| crystal | space group | system | method | remark | result | observed |
|---|---|---|---|---|---|---|
| Ag2CoAl3 | P3m1 | - | EAM (force field) | doubtful: it relaxed to a cell whose proportions differ from the given one's by over 8% | Hill-averaged shear modulus GH 34.22 GPa; isotropic Young's modulus in the Voigt–Reuss–Hill (VRH) scheme 92.91 GPa; single-crystal elastic constant C11 180.4 GPa; single-crystal elastic constant C12 99.45 GPa; single-crystal elastic constant C13 71.47 GPa; single-crystal elastic constant C33 145.4 GPa | - |
| Cu2HgSiS3Se | Cm | - | TM | - | cell volume per atom 20 Å^3/atom | - |
| C16H30Si2 | P-1 | under 2 GPa | HSE06+D3(BJ) | - | computed Eg 4.7 eV | - |
| NbFe2Si | Fm-3m | - | vdW-DF2 | - | enthalpy of formation -0.2 eV atom⁻¹ | - |
| Ca2LuRuO6 | C2/m | - | SevenNet-0 (machine-learned potential) | - | bulk elastic modulus 145 GPa | - |
| Ba3CaTe2Se2 | Pm | - | PET-MAD-S 1.6 (machine-learned potential) | - | cell volume per atom 37 Å^3/atom | - |
| Ga5AlN2Sb4 | P3m1 | - | PET-MAD-S 1.6 (machine-learned potential) | - | minimum optical phonon frequency ω_min at the Γ point (imaginary modes negative) -52.48 1/cm | - |
| ZrS2 | P63mc | - | HSE06+D3 | - | computed smallest direct gap 2.572 eV; directionally averaged hole effective mass (harmonic mean) 0.834 m_e | - |
| Co2Ni2Cu3 | Imm2 | -0.5% [001] uniaxial strain | DFT-PBEsol | - | mean density of states in a window of roughly ±0.2 eV centred on EF 1.066 states/eV per atom; spin polarisation of the electronic states near the Fermi level -66.71 %; maximum atom-resolved spin moment 1.666 μB; E(ε) − E(0) 0.194 meV per atom; longitudinal stress in uniaxial tension (+) or compression (−) -1.219 GPa | - |
| Mg3Sn4GeO8 | Pm | under 1.5 GPa | rev-vdW-DF2 | - | cell volume per atom 16 Å^3/atom | - |
| Sc2RuAu | P4/mmm | - | DFT-r2SCAN | - | computed Eg 0.0 eV | - |
| Ta3Ru4Zn | R-3m | - | DFT-HSE06 | - | mean density of states in a window of roughly ±0.2 eV centred on EF 0.290 states/eV per atom | - |
| Ag4Cl2IBr | C2 | - | DFT (LDA) | - | computed Eg 1.2 eV | - |
| Sc8Si | I4/mmm | - | DFT-HSE06 | - | cell volume per atom 23 Å^3/atom | - |
| Se | R-3m | - | DFT (LDA) | - | cell volume per atom 23 Å^3/atom | Se (P21/c): volume 28.47 Å³/atom (173 K, diffraction) |
| HgMn6Te7 | I-4m2 | - | MACE-MPA-0 (machine-learned potential) | - | minimum optical phonon frequency ω_min at the Γ point (imaginary modes negative) 22.98 1/cm | - |
| CaCoS2O8 | C2/m | +0.5% [100] uniaxial strain | DFT-r2SCAN | - | cell volume per atom 12 Å^3/atom | - |
| ZrPd3Te2Se6 | P1 | - | DFT-r2SCAN | - | computed Eg 0.0 eV | - |
| Ta3Nb2CN4 | P3m1 | - | SG4 | - | cell volume per atom 11 Å^3/atom | - |
| Ta2W3 | R-3m | -1.5% [0001] uniaxial strain | DFT-r2SCAN | - | cell parameter a 4.573 Å; unit-cell edge length c 13.72 Å; volumetric mass density 18.32 g/cm³; average nearest-neighbor distance 2.733 Å; minimum first-shell distance around Ta 2.737 Å; maximum distance from Ta to its first-shell neighbors 2.808 Å | - |
| V3MnGa2C2 | P-3m1 | ordered P-3m1 structure with 17% unlike-atom pairs | WC | doubtful: it includes the strain energy of another functional's geometry | total-energy difference E − E(ordered P3m1) 0.131 meV per atom | - |
| Au5NiSb | P4/mmm | at the lattice parameters of Au5NiAs | DFT-HSE06 | doubtful | transverse elastic wave velocity in the polycrystal 1.226 km/s; θD from the mean sound velocity 158.9 K | - |
| CeMn3B2 | P6/mmm | - | DFT-r2SCAN | doubtful | enthalpy of formation -0.3 eV atom⁻¹ | - |
| GeSe | P63/mmc | under 2 GPa | SCAN | - | mean density of states in a window of roughly ±0.2 eV centred on EF 0.165 states/eV per atom; ⟨vF⟩ 6.947 10⁵ m/s | - |